We ran r2SCANh on the point defect C<sub>N</sub> in r-BN (1 out of 32) and found that its computed widest gap near the Fermi level is 2.975 eV, its computed gap between filled and empty levels is 1.948 eV, its net spin moment of the cell is 1 μB and its largest spin moment on one atom is 0.288 μB. Experiment gives undoped BN (3-layer polytype, R3m) an optical gap of 5.95 eV (8 K, micro-photoluminescence).
When the point defect As<sub>Sn</sub> in α-SnS (Pnma) (1 out of 16) is calculated with DFT-HSE06, the computed widest gap near the Fermi level is 0.689 eV and the computed gap between filled and empty levels is 0.000 eV. As measured, undoped SnS (alpha-SnS, orthorhombic Pnma) has a band gap of 1.05 eV.
When the point defect Te<sub>Se</sub> (site 2 of 2) in rhombohedral SnSSe (R3m) (1 out of 8) is calculated with DSH, the computed widest gap near the Fermi level is 1.111 eV and the computed gap between filled and empty levels is 1.111 eV. In the lab, SnSSe (alloy, P-3m1) shows a band gap of 1.59 eV (nanostructure, diffuse reflectance).
When Nb substituting for Ge in Fr2GeP2 (Ibam) (10% Nb) is calculated with DFT-HSE06, the computed widest gap near the Fermi level is 1.003 eV, the computed gap between filled and empty levels is 1.003 eV, the net spin moment of the cell is 1 μB and the largest spin moment on one atom is 0.583 μB.
We ran DFT-HSE06 on the point defect Hf<sub>Sr</sub> in monoclinic SrWO<sub>4</sub> (C2/c) (1 out of 4) and found that its computed widest gap near the Fermi level is 3.858 eV and its computed gap between filled and empty levels is 0.352 eV.
When Br substituting for F in PdZnF4 (I-4) (1 in 16) is calculated with DFT-HSE06, the computed widest gap near the Fermi level is 3.562 eV and the computed gap between filled and empty levels is 3.562 eV.
We ran DFT-HSE06 on the point defect V<sub>S</sub><sup>0</sup> (site 7 of 7) in trigonal ordered Mg<sub>0.125</sub>Zn<sub>0.875</sub>S<sub>0.875</sub>Se<sub>0.125</sub> (P3m1) (supercell size: 48 atoms) and found that its computed widest gap near the Fermi level is 2.594 eV and its computed gap between filled and empty levels is 2.594 eV.
We ran DD-RSH-CAM on the point defect W<sub>Al</sub> in chalcopyrite AgAlTe<sub>2</sub> (1 out of 8) and found that its computed widest gap near the Fermi level is 1.251 eV, its computed gap between filled and empty levels is 1.251 eV, its net spin moment of the cell is 1 μB and its largest spin moment on one atom is 0.790 μB. As measured, undoped AgAlTe2 (I-42d) has a band gap of 2.35 eV.
We ran GAM on the point defect V<sub>Na</sub><sup>0</sup> in monoclinic Na<sub>2</sub>GeO<sub>3</sub> (Cm) (supercell size: 36 atoms) and found that its computed widest gap near the Fermi level is 3.164 eV and its computed gap between filled and empty levels is 0.000 eV.
We ran DFT-HSE06 on the point defect As<sub>Te</sub> in monoclinic Cd<sub>2</sub>HgSeTe<sub>2</sub> (C2) (1 out of 8) and found that its computed widest gap near the Fermi level is 0.695 eV and its computed gap between filled and empty levels is 0.000 eV.
We ran PBEsol+U on rhombohedral Ba<sub>2</sub>SrV<sub>2</sub>O<sub>8</sub> (R-3m) and found that its computed widest gap near the Fermi level is 3.862 eV and its computed gap between filled and empty levels is 3.862 eV.
We ran DFT-HSE06 on the point defect H<sub>O</sub> in antifluorite Li<sub>2</sub>O (1 out of 16) and found that its computed widest gap near the Fermi level is 6.277 eV, its computed gap between filled and empty levels is 0.000 eV, its net spin moment of the cell is 1 μB and its largest spin moment on one atom is 0.011 μB. Measurements on undoped Li2O (Fm-3m) find a band gap of 8.0 eV (single crystal).
We ran HSE06+D3(BJ) on Bi substituting for Se (site 5 of 6) in W2Se3Te (P1) (1 in 12) and found that its computed widest gap near the Fermi level is 0.576 eV and its computed gap between filled and empty levels is 0.000 eV.
When Cl substituting for F (site 2 of 5) in Ag3HfF7 (Cm) (7.14% Cl) is calculated with DD-r2SCANH, the computed widest gap near the Fermi level is 5.118 eV and the computed gap between filled and empty levels is 5.118 eV.
When a 2D sheet of VPt<sub>2</sub>SSe<sub>5</sub> is calculated with HISS, the computed widest gap near the Fermi level is 1.411 eV, the computed gap between filled and empty levels is 1.411 eV and the largest spin moment on one atom is 1.256 μB.
When the point defect In<sub>Ga</sub><sup>0</sup> (site 4 of 4) in triclinic ordered In<sub>0.5</sub>Ga<sub>0.5</sub>P<sub>0.75</sub>As<sub>0.25</sub> (P1) (supercell size: 32 atoms) is calculated with DFT-r2SCAN, the computed widest gap near the Fermi level is 0.824 eV and the computed gap between filled and empty levels is 0.824 eV.
When In2Si2O7 (Fd-3m) is calculated with M06-SX, the computed widest gap near the Fermi level is 4.270 eV and the computed gap between filled and empty levels is 4.270 eV.
When rhombohedral ScNi<sub>2</sub>AsO<sub>6</sub> (R3) is calculated with DFT-HSE06, the computed widest gap near the Fermi level is 4.292 eV, the computed gap between filled and empty levels is 4.292 eV and the largest spin moment on one atom is 1.709 μB.
We ran HISS on the point defect Zr<sub>Te</sub><sup>0</sup> in a sheet of ZrTeS<sub>4</sub> (supercell size: 36 atoms) and found that its computed widest gap near the Fermi level is 2.232 eV and its computed gap between filled and empty levels is 2.232 eV.
When I substituting for S in Mg2SSe (I-42d) (25% I) is calculated with DFT-r2SCAN, the computed widest gap near the Fermi level is 2.181 eV and the computed gap between filled and empty levels is 0.205 eV.
When Si substituting for N (site 2 of 4) in Y6ScGaN8 (R-3m) (1 in 24) is calculated with DFT-HSE06 (remark: doubtful: a hybrid seldom loses a moment, so this one has probably kept a false state from its start), the computed widest gap near the Fermi level is 0.448 eV, the computed gap between filled and empty levels is 0.000 eV, the net spin moment of the cell is 0.000 μB and the largest spin moment on one atom is 0.000 μB.
We ran LC-ωPBE on Sc4N2Te3 (Pnma) and found that its computed widest gap near the Fermi level is 6.573 eV and its computed gap between filled and empty levels is 6.573 eV.
When B substituting for Zn in orthorhombic ZnSiN2 (Pna21) (1 in 8) is calculated with PBE0-1/3, the computed widest gap near the Fermi level is 3.676 eV, the computed gap between filled and empty levels is 2.143 eV, the net spin moment of the cell is 1 μB and the largest spin moment on one atom is 0.086 μB.
We ran revM11 on monoclinic La<sub>3</sub>NTe<sub>3</sub> (C2/m) and found that its computed widest gap near the Fermi level is 6.230 eV and its computed gap between filled and empty levels is 6.230 eV.